tetragonal UGeS [#139] by r2SCAN (remark: doubtful) → average volume per atom 21.0 Å³ per atom [experiment: UGeS (P4/nmm): volume 20.11 Å³/atom (diffraction)]
tetragonal Cu2BeSiS4 [#121] by r2SCAN → calculated bandgap energy 1.85 eV
WTa2Mo2C5 [R3m] by GAM → DOS within ~0.2 eV of EF 0.492 states/eV per atom
tetragonal Zn2SiO4 [#139] by B3LYP → calculated bandgap energy 3.57 eV [experiment: Zn2SiO4 (willemite, R-3): band gap 5.4 eV]
trigonal InCu6Ba2 [#164] by r2SCAN → formation enthalpy 0.07 eV per atom
tetragonal Pd8Hf [#139] by HSE06 (remark: without LO-TO splitting) → highest Γ-point phonon frequency 198 1/cm
rhombohedral Ni2PtGe4 [#166], +1.2% biaxial strain in the (0001) plane by optPBE-vdW → average volume per atom 16.4 Å³ per atom
tetragonal VLaS4 [#88] by r2SCAN → calculated bandgap energy 0.98 eV
trigonal Mo4Co2Ta3 [#164] by r2SCAN → formation enthalpy 0.15 eV per atom
orthorhombic MgPbSe2 [#59], +4.5% shear strain between [010] and [100] by HSE12s → calculated bandgap energy 1.48 eV
tetragonal B5PAs2Sb2 [#119] by PBEsol → formation enthalpy 0.14 eV per atom
CdSnCl6 [P312] by PBEsol (remark: without LO-TO splitting) → highest Γ-point phonon frequency 301 1/cm
SnPt3S4Se4 [P3m1], at 0.5 GPa by r2SCAN+D3(BJ) → average volume per atom 20.7 Å³ per atom
tetragonal AlZn5Ag2 [#139], started as I4mm by WC → DOS within ~0.2 eV of EF 0.311 states/eV per atom
hexagonal Al3NiPt2Hf3 [#189], +2.4% uniaxial strain along [0001] by r2SCAN → cell parameter a 6.975 angstrom, c 3.588 angstrom, crystal density 11.70 g/cm^3, average nearest-neighbor distance 2.623 angstrom, minimum first-shell coordination distance d_min of Hf 2.786 angstrom, maximum distance from Hf to its first-shell neighbors 3.078 angstrom
orthorhombic Li3BrI2 [#44] by HSE06 → calculated bandgap energy 5.42 eV